Computed values

1. Pt$_4$Cu$_3$Sn [I4/mmm, #139]: HSE06 atomic volume 14.5 Å³ per atom
2. Mn$_3$Fe$_7$Ni$_2$Pd$_2$ [P4mm, #99]: PBEsol (remark: doubtful: the cells may be in different spin or electronic states, so their differences needn't come from the stated change) atomic volume 11.3 Å³ per atom
3. Li2SiSe3 [Cc]: r2SCAN atomic volume 22.8 Å³ per atom
4. Kr [Im$\bar{3}$m, #229], at 3 GPa: LDA atomic volume 31.0 Å³ per atom
5. Sn$_3$CoNi$_{12}$ [P4/mmm, #123]: PBEsol atomic volume 11.9 Å³ per atom
6. Pt$_3$Ni$_4$Cu [I4/mmm, #139]: PBEsol atomic volume 12.4 Å³ per atom
7. MgGe$_6$ [Cmcm, #63]: PBEsol atomic volume 21.7 Å³ per atom
8. Y$_4$AuAsSe$_2$ [P2/m, #10], -1.6% [010] uniaxial strain: PBEsol atomic volume 23.6 Å³ per atom
9. Ti2MoGa2 [P4/mbm]: r2SCAN atomic volume 15.7 Å³ per atom
10. Lu$_4$SiGeS$_2$ [Cmmm, #65]: PBEsol atomic volume 20.7 Å³ per atom
11. Ti$_2$Au$_2$Al$_3$Ga [Fmmm, #69]: PET-MAD-S 1.6 (machine-learned potential) atomic volume 15.6 Å³ per atom
12. In$_2$Al$_2$NAs$_3$ [Pmm2, #25], +1% [001] uniaxial strain: r2SCAN atomic volume 21.7 Å³ per atom
13. Hg$_2$Mg$_3$SSe$_4$ [R3m, #160]: PET-MAD-S 1.6 (machine-learned potential) atomic volume 27.0 Å³ per atom
14. Mg$_6$TiO$_8$ [Fm$\bar{3}$m, #225]: HSE06 atomic volume 10.0 Å³ per atom
15. B19 TiPd, +1% [001] uniaxial strain: MACE-MPA-0 (machine-learned potential) atomic volume 15.6 Å³ per atom [experiment: unstrained TiPd (Pm-3m): volume = 16.08 Å³/atom (diffraction)]
16. TiGaH$_6$ [R$\bar{3}$m, #166]: SevenNet-0 (machine-learned potential) atomic volume 5.9 Å³ per atom
17. SiSe$_2$ [Ibam, #72], -0.75% [100] uniaxial strain: HSE06+D3 atomic volume 29.9 Å³ per atom [experiment: unstrained SiSe2 (Ibam): volume = 28.25 Å³/atom (diffraction)]
18. orthorhombic BeSiN$_2$ [Pna2$_1$, #33], +1.5% biaxial strain parallel to (001): HSE06 atomic volume 8.5 Å³ per atom [experiment: unstrained BeSiN2 (Pna21): volume = 8.36 Å³/atom (diffraction)]
19. Gd2S3-type Sc$_2$O$_3$: SevenNet-0 (machine-learned potential) atomic volume 10.5 Å³ per atom [experiment: Sc2O3 (Ia-3): volume = 11.92 Å³/atom (diffraction)]
20. Mg$_2$AuInS$_4$ [I$\bar{4}$2m, #121], +2% biaxial strain parallel to (001): PET-MAD-S 1.6 (machine-learned potential) atomic volume 23.6 Å³ per atom
21. Zr$_2$WTi$_2$C$_5$ [R$\bar{3}$m, #166], at 8 GPa: r2SCAN atomic volume 11.0 Å³ per atom
22. gamma-TeO$_2$, +2% [001] uniaxial strain: PET-MAD-S 1.6 (machine-learned potential) atomic volume 15.8 Å³ per atom [experiment: unstrained TeO2 (P212121): volume = 15.23 Å³/atom (diffraction)]
23. CsCl-type CoSi, -1.5% biaxial strain parallel to (001): r²SCAN-L atomic volume 10.6 Å³ per atom
24. WSSe [Cm, #8]: GFN1-xTB (tight binding) (remark: doubtful: it relaxed to a cell whose proportions differ from the given one's by over 8%) atomic volume 17.7 Å³ per atom